DFT results

Li2PtO3 in C2/m, +2.25% uniaxial strain along [100]
functional: GGA-PBEsol
atomic volume: 9.3 Å³ per atom

stishovite (SiO$_{2}$)
functional: r²SCAN
remark: without LO-TO splitting
highest optical phonon frequency at Γ: 958 cm^-1
measured: highest zone-centre phonon 967 cm⁻¹ (rutile (stishovite), Raman scattering)

BaCa2Sr3F6 in C2/m
functional: r²SCAN
density ρ: 3.390 g/cc
average nearest-neighbor distance: 2.471 Å
unit cell dimension a: 7.156 Å
b-axis lattice constant: 12.41 Å
lattice constant c: 6.977 Å
interaxial angle β in the conventional cell: 109.9 deg

Ba2ZrTiO6 in Fm-3m
functional: r2SCAN+D3(BJ)-ATM
remark: without LO-TO splitting
highest optical phonon frequency at Γ: 787 cm^-1

SnCdPbMgTe$_{4}$ in No. 10
functional: PET-MAD-S 1.6 (machine-learned potential)
lowest ω$_{opt}$(Γ) (< 0 if imaginary): 28.35 cm^-1

PdRuAs in No. 216
functional: SOGGA
density of states N(E) averaged over approximately E$_{F}$ ± 0.2 eV: 0.443 states/eV per atom
Fermi velocity averaged over the Fermi surface: 6.451 10⁵ m/s
G$_{Hill}$: 79.89 GPa
polycrystalline Young's modulus (Hill): 212.8 GPa
C$_{11}$: 361.3 GPa
C$_{12}$: 136.1 GPa

Al$_{4}$GaN$_{5}$ in No. 71
functional: GGA-PBEsol
enthalpy of formation: -1.15 eV per atom

Sn$_{3}$Ge$_{4}$C$_{3}$ in No. 8
functional: r²SCAN
atomic volume: 17.9 Å³ per atom

PbZnP$_{2}$ in No. 122, biaxial ε$_{∥}$ = +3%, (001) plane
functional: r2SCAN+rVV10
energy difference ΔE with respect to the unstrained lattice: 12.12 meV/atom
average in-plane stress (tensile positive): 2.636 GPa

ferroelectric NbLiO$_{3}$ in No. 161, pressurized to 12 GPa
functional: GGA-PBEsol
lowest ω$_{opt}$(Γ) (< 0 if imaginary): 173.6 cm^-1
lattice thermal conductivity at 300 K, averaged over x, y and z: 7.652 W m-1 K-1
300 K lattice thermal conductivity (LTC) transverse to the c axis: 7.045 W m-1 K-1
κ$_{ph}$ ∥ c at 300 K: 8.868 W m-1 K-1
orientation-averaged phonon thermal conductivity at 300 K for isotopically pure material: 7.668 W m-1 K-1
measured: NbLiO3 (R3c) at ambient pressure: thermal conductivity 4.6 W/(m K), thermal conductivity 4.5 W/(m K) (single crystal, in the basal plane, 300 K), thermal conductivity 4.4 W/(m K) (single crystal, along c, 300 K)

Co2Ga3 in P-3m1
functional: AM05+SOC
density of states N(E) averaged over approximately E$_{F}$ ± 0.2 eV: 0.833 states/eV per atom

SnZnRb$_{2}$Te$_{4}$ in No. 121
functional: PET-OMAD-S (machine-learned potential)
atomic volume: 33.9 Å³ per atom

PtRhRuV in No. 47
functional: r2SCAN-L
atomic volume: 14.0 Å³ per atom

ZrV2CN2 in Imm2
functional: PET-OMat-S (machine-learned potential)
enthalpy of formation: -1.01 eV per atom

InPd$_{2}$Gd in No. 225
functional: r²SCAN
remark: without LO-TO splitting
highest optical phonon frequency at Γ: 137 cm^-1

In$_{4}$LaCa in No. 44
functional: r2SCAN+SOC
atomic volume: 27.9 Å³ per atom

Zn3Y2Mn in P4/mmm, #123
functional: HSE
magnetic moment: 0.65 μB/atom

AlB$_{4}$N$_{5}$ in No. 160
functional: DD-PBE0
calculated min. direct gap: 5.909 eV

Mg$_{4}$SSe$_{3}$ in No. 38
functional: SevenNet-l3i5 (machine-learned potential)
maximum phonon frequency at Γ (simulation cell): 309.1 cm^-1

PtHf in No. 51
functional: r²SCAN
lowest ω$_{opt}$(Γ) (< 0 if imaginary): 23.40 cm^-1

MoNb$_{7}$Ta$_{4}$ in No. 139
functional: r²SCAN
enthalpy of formation: -0.02 eV per atom

Al6P2As3Sb in Pmm2
functional: PET-OMAD-S+D3(BJ) (machine-learned potential)
bulk elastic modulus: 73 GPa

In2AlP2As in Cm
functional: vdW-DF3-opt1
remark: doubtful: it includes the strain energy of another functional's geometry
enthalpy of formation: -0.31 eV per atom

WCr$_{3}$Sb$_{8}$ in No. 89, biaxial ε$_{∥}$ = -2.4%, (110) plane
functional: r²SCAN
unit cell dimension a: 6.596 Å
lattice constant c: 5.835 Å
density ρ: 8.600 g/cc
average nearest-neighbor distance: 2.848 Å
shortest Cr nearest-neighbour distance: 2.854 Å
largest Cr–ligand distance in the first coordination shell: 2.974 Å